Al1 B1 N2 in Pmc21, #26, (100) in-plane biaxial strain of -2.4%
functional: DFT (PBEsol)
volume: 7.8 Å³/atom

Mo3 Nb2 Ta1 in P4/mmm, #123
functional: r2SCAN meta-GGA
volume: 16.7 Å³/atom

Cu4 K1 Nb2 S8 Tl1 in Pm, #6, (100) in-plane biaxial strain of -2%
functional: r2SCAN meta-GGA
volume: 22.8 Å³/atom

In1 Sb1 Se2 in R-3m, #166
functional: DFT (PBEsol)
volume: 26.1 Å³/atom

As1 Ga1 S4 in I-4, #82, at 3 gigapascals
functional: MACE-MPA-0 (machine-learned potential)
volume: 22.1 Å³/atom

La3 O1 Y1 in Pm-3m, #221
functional: r2SCAN+SOC
volume: 28.0 Å³/atom

F4 La1 Lu3 O4 in Imm2, #44
functional: r2SCAN+D3(BJ)-ATM
volume: 13.5 Å³/atom

Ca1 O6 Ta2 in P4/mmm, #123
functional: DFT (PBEsol)
volume: 13.4 Å³/atom
expt.: Ca1 O6 Ta2 (Pnma): volume 12.41 Å³/atom (diffraction)

Cd2HfZn3 in P4/mmm
functional: PET-OMAD-S (machine-learned potential)
volume: 17.3 Å³/atom

Ge2 Hf1 O8 Ti1 in I-4, #82
functional: vdW-DF3-opt1
volume: 9.9 Å³/atom

Al2 Ta1 Ti1 in P2/m, #10
functional: EAM (force field)
volume: 17.5 Å³/atom

Fe2 P1 in I4/mcm, #140
functional: SevenNet-l3i5 (machine-learned potential)
volume: 11.3 Å³/atom
expt.: Fe2 P1 (P-62m): volume 11.46 Å³/atom (diffraction)

PtAs in P-3m1
functional: DFT (PBEsol)
volume: 19.2 Å³/atom

ordered Ge0.25Sn0.75 in Cmme, #67
functional: r2SCAN meta-GGA
volume: 33.9 Å³/atom

Ga2Al2BP5 in R3m, +1.5% biaxial strain in the (10-10) plane
functional: GFN1-xTB (tight binding)
volume: 20.4 Å³/atom

Na2TlInCl4 in P2/m
functional: DFT (PBEsol)
volume: 26.4 Å³/atom

SrAg2SnGe in Imm2
functional: r2SCAN meta-GGA
volume: 23.3 Å³/atom

BaSrPt2Ga2 in P-3m1
functional: DFT-LDA
remark: doubtful: it relaxed to a cell whose proportions differ from the given one's by over 8%
volume: 23.6 Å³/atom

theta-TaN in P-6m2
functional: PET-OMAD-S (machine-learned potential)
volume: 10.6 Å³/atom
expt.: volume 10.78 Å³/atom (diffraction)

MnGa in P213, at 10 GPa
functional: SOGGA
volume: 12.1 Å³/atom

Pb1 Rh4 Sn7 in P-43m, #215
functional: DFT (PBEsol)
volume: 21.4 Å³/atom

CsCl-type CaTe
functional: vdW-DF3-opt2
volume: 29.3 Å³/atom
expt.: CaTe (Fm-3m): volume 31.93 Å³/atom (diffraction)

ordered AlSb0.6As0.4 in Cm, #8
functional: DFT (PBEsol)
volume: 26.5 Å³/atom

Cu4 In1 La1 in F-43m, #216, (001) in-plane biaxial strain of +2%
functional: HSE06 hybrid DFT
volume: 17.4 Å³/atom

Ag2 Au1 Pd9 in P-3m1, #164
functional: r2SCAN+SOC
volume: 15.5 Å³/atom

Al2 La1 Si2 in P-3m1, #164, (0001) in-plane biaxial strain of +3%
functional: DFT (PBEsol)
volume: 22.0 Å³/atom

NaLi2BiBr6 in R-3, +0.75% biaxial strain in the (0001) plane
functional: r2SCAN meta-GGA
volume: 29.5 Å³/atom

C2 Ga1 Nb3 in P63/mmc, #194
functional: PET-OMAD-S (machine-learned potential)
volume: 13.2 Å³/atom

chalcopyrite AgTlSe2 in I-42d, #122
functional: DFT-LDA
volume: 28.2 Å³/atom
expt.: AgTlSe2 (P-31m): volume 28.01 Å³/atom (diffraction)

Ti2ZrC in C2/m
functional: MS-B86bl
volume: 15.7 Å³/atom

C1 Ge1 Pb4 Sn2 in R3m, #160
functional: BEEF-vdW
volume: 35.0 Å³/atom

Mg2 Se4 Si1 in Fd-3m, #227
functional: optB88-vdW
volume: 23.0 Å³/atom